DFT results

Q: What does PBE+U give for CrF6KNi [Imma, #74]?
A: The volume is 15 Å³/atom.

Task: estimate the PBE result for N3Nb5V [Cm, #8] (-0.75% biaxial strain parallel to (001)).
Answer: volume 13 Å³/atom

Task: estimate the rev-vdW-DF2 result for GaPbTe [R-3m, #166] (-1.5% biaxial strain parallel to (0001)).
Answer: volume 32 Å³/atom

Q: What does LAK give for Mg10TlGa [C2] (-4.5% biaxial strain in the (001) plane)?
A: The volume is 21 Å³/atom.

Q: What does PBE give for alpha-Sn [Fd-3m] (-0.5% biaxial strain in the (001) plane)?
A: The volume is 37 Å³/atom.
Measurements on unstrained Sn (Fd-3m) find a volume of 34.19 Å³/atom (diffraction).

Q: What does PET-MAD-S 1.6 (machine-learned potential) give for AlAsAuI [R3m, #160] (+0.8% biaxial strain parallel to (0001))?
A: The volume is 28 Å³/atom.

Q: What does r²SCAN give for manganese monoarsenide (MnAs) [Pnma, #62] (remark: doubtful: this method may have relaxed the cell to another structure than the given one)?
A: The volume is 17 Å³/atom.

Task: estimate the MEAM (force field) result for Al2CoNi [P2_1, #4] (under 9 GPa).
Answer: volume 12 Å³/atom